PET-OMat-S (machine-learned potential) run on BaPd3Au2 (P6/mmm) (remark: without LO-TO splitting) finished: highest phonon wavenumber at q = 0 (without LO–TO splitting) = 190 1/cm
PBEsol run on PdPtSi (F-43m) (remark: without LO-TO splitting) finished: highest phonon wavenumber at q = 0 (without LO–TO splitting) = 334 1/cm
PBEsol run on AlIn3GeO8 (Cm) (remark: without LO-TO splitting) finished: highest phonon wavenumber at q = 0 (without LO–TO splitting) = 752 1/cm
PBEsol run on Ba2InO3Cl (P4/nmm) (remark: without LO-TO splitting) finished: highest phonon wavenumber at q = 0 (without LO–TO splitting) = 567 1/cm
PBEsol run on SrInFeF6 (P3m1) (remark: without LO-TO splitting) finished: highest phonon wavenumber at q = 0 (without LO–TO splitting) = 477 1/cm
r2SCAN+rVV10 run on Ca2PbBr6 (C2/m) (remark: without LO-TO splitting) finished: highest phonon wavenumber at q = 0 (without LO–TO splitting) = 231 1/cm
LDA run on Br3F (Cmc2_1) (remark: without LO-TO splitting) finished: highest phonon wavenumber at q = 0 (without LO–TO splitting) = 369 1/cm
r2SCAN run on NaCl-type ScS, uniaxial ε_[110] = +3.6%, ε⊥ = 0 (remark: without LO-TO splitting) finished: highest phonon wavenumber at q = 0 (without LO–TO splitting) = 318 1/cm
N12 run on HgZnTe2 (I-42d) (remark: without LO-TO splitting) finished: highest phonon wavenumber at q = 0 (without LO–TO splitting) = 176 1/cm
PET-OMAD-S+D3(BJ) (machine-learned potential) run on GeC (P4_2/mnm), with the lattice vectors of SiC (remark: without LO-TO splitting) finished: highest phonon wavenumber at q = 0 (without LO–TO splitting) = 979 1/cm
rigid-ion Morse (force field) run on Ruddlesden-Popper Ba2ZrO4, (001) biaxial strain, ε = -3% (remark: without LO-TO splitting) finished: highest phonon wavenumber at q = 0 (without LO–TO splitting) = 1039 1/cm
HSE06 run on ordered ScSe0.5S0.5 (R-3m) (remark: without LO-TO splitting) finished: highest phonon wavenumber at q = 0 (without LO–TO splitting) = 358 1/cm
r2SCAN run on ScRuCo2C (P4/mmm), (001) biaxial strain, ε = +2% (remark: without LO-TO splitting) finished: highest phonon wavenumber at q = 0 (without LO–TO splitting) = 606 1/cm
r2SCAN run on Au2GeSe2Te (Imm2) (remark: without LO-TO splitting) finished: highest phonon wavenumber at q = 0 (without LO–TO splitting) = 252 1/cm
r2SCAN run on In2AlP3 (P3m1) (remark: without LO-TO splitting) finished: highest phonon wavenumber at q = 0 (without LO–TO splitting) = 433 1/cm
HSE06 run on TiZn2Si (P4/mmm) (remark: without LO-TO splitting) finished: highest phonon wavenumber at q = 0 (without LO–TO splitting) = 334 1/cm
MACE-MPA-0 (machine-learned potential) run on CrRh2 (Immm), with the lattice vectors of MoRh2 (remark: without LO-TO splitting) finished: highest phonon wavenumber at q = 0 (without LO–TO splitting) = 149 1/cm
r2SCAN run on CaF2 (Pnma) (remark: without LO-TO splitting) finished: highest phonon wavenumber at q = 0 (without LO–TO splitting) = 426 1/cm [measured: CaF2 (fluorite, Fm-3m): highest zone-centre phonon = 323 cm⁻¹ (single crystal, 300 K, Raman spectroscopy)]
PET-OMat-S (machine-learned potential) run on PtPd2 (Cmcm) (remark: without LO-TO splitting) finished: highest phonon wavenumber at q = 0 (without LO–TO splitting) = 207 1/cm
r2SCAN run on Ba2GeS4 (Ama2), with the lattice vectors of Ba2SiS4 (remark: without LO-TO splitting) finished: highest phonon wavenumber at q = 0 (without LO–TO splitting) = 389 1/cm
PET-MAD-S 1.6 (machine-learned potential) run on In8PAs3Sb4 (R3m) (remark: without LO-TO splitting) finished: highest phonon wavenumber at q = 0 (without LO–TO splitting) = 311 1/cm
r2SCAN+D3(BJ) run on VF2Cl2 (P2/c), 4.5 GPa (remark: without LO-TO splitting) finished: highest phonon wavenumber at q = 0 (without LO–TO splitting) = 595 1/cm
SOGGA run on MgHfGa2 (P4/mmm) (remark: without LO-TO splitting) finished: highest phonon wavenumber at q = 0 (without LO–TO splitting) = 307 1/cm
PBEsol run on TiCuAl4 (I4/mmm) (remark: without LO-TO splitting) finished: highest phonon wavenumber at q = 0 (without LO–TO splitting) = 412 1/cm